First-principles data

1. delafossite copper aluminum oxide (space group #166): r2SCANh formation energy from the elements -2.33 eV atom⁻¹
2. MnP-type palladium monogermanide (space group #62): revTPSS a-axis length 5.758 Å, b-axis length 3.510 Å, lattice constant c 6.236 Å [measured: a = 5.8, b = 3.5 Å (powder, X-ray diffraction, on the paper's own axes)]
3. Hf3Ge2 (space group #127): optB88-vdW V/N 18.8 Å^3/atom
4. inverse Heusler CoFe2Si (space group #216): DFT-r2SCAN cohesive energy per atom 4.99 eV atom⁻¹
5. Eu3Sb4S9 (space group #62): PBE0 net magnetization 1.31 Bohr magnetons per atom
6. MnNa2Ge2Se6 (space group #140): rVV10 (remark: in its own antiferromagnetic order) net magnetization 0.00 Bohr magnetons per atom
7. ZnNa2Ge2Se6 (space group #140): r2SCAN+D4 a-axis length 7.770 Å, lattice constant c 18.750 Å [measured: a = 7.757, c = 18.734 Å (293 K, diffraction)]
8. ZrIr (space group Pm-3m): PET-OMat (a learned potential that was trained on PBE), at its own relaxed structure and not DFT's V/N 18.1 Å^3/atom [measured: volume 18.26 Å³/atom (diffraction)]
9. tetragonal barium titanate: r2SCAN+D3 formation energy from the elements -3.46 eV atom⁻¹ [measured: formation enthalpy -1653 kJ/mol (298 K)]
10. defect chalcopyrite In2HgTe4: BEEF-vdW formation energy from the elements -0.26 eV atom⁻¹
11. empressite (AgTe): AM05 calculated band-gap energy 0.27 eV [measured: band gap 0.73 eV (orthorhombic)]
12. scheelite-type BaMoO4 (space group I41/a): r2SCAN+D3 ε_s 9.3 [measured: static permittivity 8.6 (polycrystal, microwave dielectric measurement)]
13. hcp yttrium: vdW-DF2 compressional wave velocity v_p 4.05 km s⁻¹, shear wave velocity 2.28 km s⁻¹, Debye characteristic temperature 233 K [measured: longitudinal speed of sound 4280 m/s (α), transverse speed of sound 2.4 km/s, Debye temperature 218 K]
14. magnesium aluminate spinel, r2SCAN-optimized structure: HISS calculated band-gap energy 8.37 eV
15. calcium fluoride (space group #225): r2SCAN+D4 maximum Gamma-point phonon wavenumber with the LO-TO correction 478 cm-1, ω_LO(q → 0) 478 cm-1 [measured: zone-centre LO phonon 473 cm⁻¹ (fluorite)]
16. portlandite calcium hydroxide: DFT-r2SCAN V/N 10.8 Å^3/atom [measured: volume 10.96 Å³/atom (diffraction)]
17. Ag3PO4 (space group P-43n): r2SCAN+D3 V/N 13.4 Å^3/atom [measured: volume 13.68 Å³/atom (diffraction)]
18. alpha-dibismuth trimolybdenum dodecaoxide: HSEsol a-axis length 7.646 Å, b-axis length 11.313 Å, lattice constant c 11.928 Å, β 114.96 deg
19. praseodymium scandate (space group #62): LAK formation energy from the elements -3.78 eV atom⁻¹
20. copper metaborate (space group #122): HSE06+D3 V/N 8.7 Å^3/atom [measured: volume 8.82 Å³/atom (diffraction)]
21. wolframite-type magnesium molybdate: revPBE+D3 V/N 11.0 Å^3/atom [measured: MgMoO4 (C2/m): volume 13.23 Å³/atom (293 K, diffraction)]
22. RbCu2VS4 (space group Ama2): rev-vdW-DF2 a-axis length 7.326 Å, b-axis length 18.115 Å, lattice constant c 5.388 Å [measured: a = 7.382, b = 18.187, c = 5.413 Å (293 K, diffraction, on the paper's own axes)]
23. Na6Si3OS8 (space group P21/c), on the r2SCAN structure: r2SCANh calculated band-gap energy 4.70 eV [measured: Na6Si3OS8 (monoclinic): band gap 3.57 eV]
24. SnCdTl2Se4 (space group #121): HSEsol formation energy from the elements -0.51 eV atom⁻¹
25. Ba2BiFeS5 (space group Pnma): DFT-r2SCAN compressional wave velocity v_p 3.52 km s⁻¹, shear wave velocity 2.02 km s⁻¹, Debye characteristic temperature 220 K
26. rock-salt strontium oxide: DFT-HSE06 stiffness matrix element C33 176 GPa, stiffness matrix element C44 57.5 GPa, stiffness matrix element C66 57.5 GPa [measured: C44 56 GPa]
27. BaNaP3O9 (space group #19): DFT-r2SCAN a-axis length 5.773 Å, b-axis length 11.090 Å, lattice constant c 12.320 Å [measured: a = 5.785, b = 11.055, c = 12.278 Å (diffraction, on the paper's own axes)]
28. chalcopyrite zinc tin arsenide, at the r2SCAN+rVV10 geometry: r2SCAN with spin-orbit coupling (remark: by independent particles and with the shift to HSE06's gap, at long wavelengths) index of refraction (n) 3.54, Δn 0.0302
29. Cs2CO3 (space group P21/c): PET-MAD (a learned potential that was trained on r2SCAN), at its own relaxed structure and not DFT's formation energy from the elements -1.89 eV atom⁻¹ [measured: formation enthalpy -1139.7 kJ/mol, or -1.9687 eV/atom (298 K)]
30. Li2Mo2O11Se2 (space group #31): B3LYP a-axis length 8.389 Å, b-axis length 16.946 Å, lattice constant c 19.573 Å
31. spherocobaltite (cobalt carbonate): DFT-HSE06 incompressibility 128 GPa [measured: bulk modulus 125 GPa (calcite structure, powder, 300 K, high-pressure energy-dispersive XRD)]
32. cesium tin iodide (space group #62): r2SCANh (remark: it relaxed far from the starting structure) formation energy from the elements -1.08 eV atom⁻¹